Simulation summary

MgAgCu2 in P4/mmm, no. 123 by r2SCAN meta-GGA -> volume 14.5 Å³ per atom
Al4AsN3 in P3m1, no. 156 by DFT (PBEsol) -> volume 13.3 Å³ per atom
B2 cobalt monosilicide by r2SCAN+rVV10 -> volume 10.5 Å³ per atom
Ta3Cu2 in I4/mmm, no. 139 by HSE06 hybrid DFT -> volume 15.7 Å³ per atom
TiRhPdCu in Pmmm by DFT-LDA -> volume 13.1 Å³ per atom
NbIr3 in Pm-3m, no. 221, uniaxial strain ∥ [110]: +3% by DFT-LDA -> volume 14.7 Å³ per atom [lab value: unstrained NbIr3 (Pm-3m): volume = 14.72 Å³/atom (diffraction)]
MgAg2TiSe4 in I-4, no. 82 by r2SCAN meta-GGA -> volume 26.1 Å³ per atom
Au2CuSn in R3m, no. 160 by TM -> volume 18.3 Å³ per atom